First-principles data

formula	symmetry	system	functional	remark	result	experiment
Al$_{4}$N$_{3}$P	#160	-	PET-OMat-S (machine-learned potential)	-	C$_{44}$ 69.29 GPa; Poisson's ratio from the Hill-averaged bulk and shear moduli 0.264; H$_{V}$ (empirical estimate) 11.90 GPa; speed of sound (longitudinal, polycrystalline) 9.082 km s⁻¹; transverse acoustic velocity v$_{T}$ in polycrystalline form 5.146 km s⁻¹; θ$_{D}$^el 731.8 K	-
ZrTi3O8	Cm	-	DFT (PBEsol)	-	atomic volume 12.6 Å³/atom	-
Sr$_{2}$HgAsSb	#36	biaxial ε$_{∥}$ = +0.5%, (001) plane	BEEF-vdW	-	strain energy E$_{s}$ 0.327 meV per atom; ⟨σ$_{∥}$⟩ (tension positive) 0.345 GPa	-
Co$_{2}$VSi$_{2}$	#139	-	DFT-LDA	-	softest optical mode frequency at q = 0 (negative if unstable) 135.4 cm^-1	-
wurtzite-stannite copper zinc tin sulphide	-	biaxial ε$_{∥}$ = +1.2%, (010) plane	HSE06 hybrid DFT	-	a-axis length 7.743 Å; length of lattice vector b 6.607 Å; unit-cell edge length c 6.406 Å; ρ 4.453 g cm⁻³; nearest-neighbor distance averaged over all atoms 2.349 Å; smallest first-neighbour distance of copper 2.333 Å	unstrained Cu2ZnSnS4 (kesterite, I-4): density = 4.564 g/cm³ (300 K, X-ray)
arsenic	#136	-	rev-vdW-DF2	doubtful	nearest-neighbor distance averaged over all atoms 2.443 Å; a-axis length 3.921 Å; unit-cell edge length c 5.412 Å; average distance from the As site to its first coordination shell 2.443 Å	-
monoclinic zinc tungsten oxide	-	at 10 GPa	MACE-MPA-0+D3(BJ) (machine-learned potential)	-	atomic volume 10.7 Å³/atom	ZnWO4 (P2/c) at ambient pressure: volume = 11.07 Å³/atom (293 K, diffraction)
Ta$_{3}$Pd	#63	-	PET-OMat-S (machine-learned potential)	-	E$_{f}$ -0.08 eV atom⁻¹	-
Nb$_{3}$Ru$_{4}$Al	#166	constrained to the Nb$_{3}$Ru$_{4}$In lattice	PET-MAD-S 1.6 (machine-learned potential)	-	C$_{44}$ 67.40 GPa; Poisson's ratio from the Hill-averaged bulk and shear moduli 0.326; speed of sound (longitudinal, polycrystalline) 5.342 km s⁻¹; transverse acoustic velocity v$_{T}$ in polycrystalline form 2.712 km s⁻¹; θ$_{D}$^el 358.0 K	-
BaMnNiAs2	I-4m2	spins 120° spiral	DFT-LDA	-	DOS within ~0.4 eV of E$_{F}$ 0.710 states/eV per atom; maximum local spin moment 0.000 μB; energy difference ΔE with respect to the FM-initialised solution 0.000 meV per Mn atom	-
WRu$_{4}$Al$_{3}$	#139	-	PET-OMat-S (machine-learned potential)	-	softest optical mode frequency at q = 0 (negative if unstable) 129.8 cm^-1	-
Sc$_{6}$BC	#10	biaxial ε$_{∥}$ = -1.6%, (001) plane	r2SCAN meta-GGA	-	longest B bond length in the first coordination shell 2.378 Å; relative change in the (001) interplanar spacing 0.607 %	-